Computed values

At the PW91 level, tetragonal intermetallic Hf₂Au (001) (space group I4/mmm) (t_film = 5.8 Å) shows an E_vac − E_F of 4.02 eV.

At the rev-vdW-DF2 level, a two-dimensional crystal of monoclinic niobium tungsten sulfide NbWS₄ (space group Pm) (2 monolayers) shows an E_vac − E_F of 6.07 eV.

At the PBE+D3 level, Rb2AgInCl6 double perovskite (space group Fm-3m) (remark: doubtful: it includes the strain energy of another functional's geometry) shows an enthalpy of formation of -1.60 eV atom⁻¹.

According to GGA-PBEsol, a Cd(Mg) center (site 3 of 3) in hexagonal intermetallic LiMg₇ (space group P6̄m2) (+0.5% (0001) epitaxial strain, dopant fraction 1/21) has a lattice constant a of 6.373 Å, a unit-cell edge length c of 5.025 Å, an average bond length at the dopant site (12 nearest neighbors) of 3.135 Å and an atomic volume change ΔΩ/Ω_0 of -0.538 %.

At the r2SCAN meta-GGA level, a neutral V(Ge) center in tetragonal germanium dioxide (in the germanium-rich limit, using a cell of 24 atoms) shows an E_f of 12.30 eV.

According to r2SCAN meta-GGA, orthorhombic NbZr₂CN₂ (010) (space group Imm2) (t_film = 6.8 Å) has a DOS near E_F (about ±0.2 eV) of 0.274 states/eV per atom.

At the DFT-LDA level, rhombohedral lithium silicide Li₂Si (112̄0) (space group R3̄m) (t_film = 8.6 Å) shows a DOS near E_F (about ±0.2 eV) of 0.210 states/eV per atom.

According to r2SCAN meta-GGA, tetragonal barium manganese antimonide BaMn₂Sb₂ (101) (space group I4/mmm) (t_film = 4.2 Å) (remark: not the ground state) has a total magnetic moment per atom of 1.62 Bohr magnetons per atom.

At the GGA-PBE level, orthorhombic manganese vanadium phosphide MnVP₂ (010) (space group Pmn2₁) (t_film = 10.6 Å) (remark: doubtful) shows an E_vac − E_F of 4.56 eV.

According to GGA-PBE, trigonal W₂Nb₃C₂N₃ (space group P3m1) has a lattice constant a of 2.946 Å and a unit-cell edge length c of 14.40 Å.

According to GGA-PBE, rhombohedral ordered PbTe₀.₅S₀.₅ (space group R3̄m) has a computed bandgap of 0.48 eV.

At the PBE+D3(BJ) level, rhombohedral ordered GaSe₀.₅S₀.₅ (space group R3m) shows a mean atomic volume of 23.0 Å³/atom.

At the DFT-LDA level, a neutral Al vacancy in ScInAlN3 (space group P3m1) (24-atom cell) shows an avg. 1NN radial relaxation around the defect (+ outward, − inward) of 0.142 Å and a displacement d_max of the most displaced host atom of 0.171 Å.

According to vdW-DF, the (010) surface of PdNiSi2 (space group Pmn21) (5.4 Å film) has a specific surface energy of 1.49 J m⁻².

According to r2SCAN meta-GGA, triclinic intermetallic W₆Ta (space group P1̄) has a DOS near E_F (about ±0.4 eV) of 0.354 states/eV per atom.

According to r2SCAN meta-GGA, orthorhombic strontium tin hafnium oxide Sr₃SnHf₂O₉ (space group Cmmm) (remark: doubtful) has a hole effective mass (harmonic mean over directions) of 1.187 m₀.

At the WC level, rhombohedral ordered InP₀.₅Sb₀.₅ (space group R3m) shows a DOS near E_F (about ±0.4 eV) of 0.071 states/eV per atom.

At the WC level, the (010) surface of GeSiO4 (space group Pc) (21.4 Å film) shows an ionization potential (IP) of 7.88 eV.

At the PW91 level, orthorhombic nickel monosilicide (010) (space group Pmmn) (t_film = 6.5 Å) shows an E_vac − E_F of 4.86 eV. Measurements on NiSi (Pnma) find a work function of 4.82 eV.

According to GGA-PBE, monoclinic SrLiB₃S₆ (space group Cc) has a D_calc of 2.212 g cm⁻³, an average nearest-neighbour interatomic distance of 1.980 Å, a lattice constant a of 15.05 Å, a length of lattice vector b of 8.783 Å, a unit-cell edge length c of 8.128 Å and an angle β between the conventional lattice vectors a and c of 116.8 deg. Experimentally, it has a = 14.933, b = 8.703, c = 7.866 Å (diffraction, on the paper's own axes).

According to DFT-LDA, orthorhombic VTiGe₂Si₂ (space group F222) has a DOS near E_F (about ±0.2 eV) of 0.347 states/eV per atom.

According to GGA-PBEsol, rhombohedral ordered Sn₀.₅Ge₀.₂₅Si₀.₂₅ (space group R3m) has an incompressibility of 58 GPa.

At the GGA-PBE level, an Al(Cd) center in chalcopyrite cadmium silicon arsenide (1 out of 8) shows a substitution energy E_sub of 0.36 eV.

At the r2SCAN meta-GGA level, MgO (space group Fm-3m) shows a lattice constant a of 4.204 Å, a D_calc of 3.602 g cm⁻³, an average nearest-neighbour interatomic distance of 2.102 Å and a minimum atomic pair distance r_min of 2.102 Å. When it is measured, a = 4.211 Å (periclase, powder, from sulfate calcined at 1200-1500 C, 30 nm crystallites) and the density is 3.58 g/cm³ (magnesia).